| formula | space group | experimental value | functional | remark | volume [Å³ per atom] |
|---|---|---|---|---|---|
| CsTmZnTe3 | Cmcm | volume 34.86 Å³/atom (153 K, diffraction) | BLYP | - | 40.2 |
| Sr(N3)2 | Fddd | - | PBE | - | 15.6 |
| Mg3Cd | P63/mmc | - | HSEsol | - | 21.3 |
| lawrencite (FeCl2) | R-3m | volume 21.91 Å³/atom (diffraction) | AM05 | it relaxed far from the starting structure | 30.7 |
| Cs4Ge(P2Se6)2 | Pca21 | volume 32.01 Å³/atom (293 K, diffraction) | r2SCAN+D4 | - | 32.6 |
| mullite-type BiMn2O5 | - | volume 11.59 Å³/atom (diffraction) | AM05 | - | 11.3 |
| romarchite (SnO) | - | volume 17.46 Å³/atom (diffraction) | rev-vdW-DF2 | - | 18.0 |
| Li2SiO3 | Cmc21 | volume 9.84 Å³/atom (diffraction) | vdW-DF-cx | - | 10.0 |
| alpha-CaB4O7 | - | - | optB86b-vdW | - | 9.9 |
| ZnAs2 | P21/c | volume 23.29 Å³/atom (diffraction) | RPBE | - | 25.1 |
| Cs2ZnGe3Te8 | P212121 | volume 35.86 Å³/atom (293 K, diffraction) | LAK | - | 40.2 |
| 7M weberite Ca2Ta2O7 | - | Ca2Ta2O7 (Fd-3m): volume 12.67 Å³/atom (diffraction) | r2SCAN0 | - | 12.7 |
| inverse spinel NiFe2O4 | Imma | - | BEEF-vdW | - | 10.6 |
| GdC2 | I4/mmm | - | HSE06 | - | 14.5 |
| B2 RhAl | - | - | r2SCAN-L | - | 13.3 |
| chalcopyrite CdSnP2 | I-42d | - | r2SCAN+D4 | - | 25.2 |
| rock-salt BaS | Fm-3m | volume 32.58 Å³/atom (diffraction) | PET-OMATPES (a learned potential that was trained on r2SCAN), at its own relaxed structure and not DFT's | - | 33.1 |
| B2 RhGa | Pm-3m | volume 13.55 Å³/atom (diffraction) | rVV10 | - | 14.3 |
| fluorite-type LuH2 | Fm-3m | volume 10.62 Å³/atom (diffraction) | r2SCAN+D3 | - | 10.2 |
| AuI | P42/ncm | volume 32.48 Å³/atom (diffraction) | MACE-MPA-0 (a learned potential that was trained on PBE), at its own relaxed structure and not DFT's | - | 39.5 |
| delafossite CoPdO2 | - | - | BEEF-vdW | - | 10.8 |
| corundum-type Mg4Ta2O9 | P-3c1 | volume 10.82 Å³/atom (diffraction) | PBEsol | - | 10.8 |
| cubic RbBH4 | F-43m | - | rev-vdW-DF2 | - | 13.6 |
| C15 CaAl2 | Fd-3m | volume 21.49 Å³/atom (diffraction) | PBE | - | 21.4 |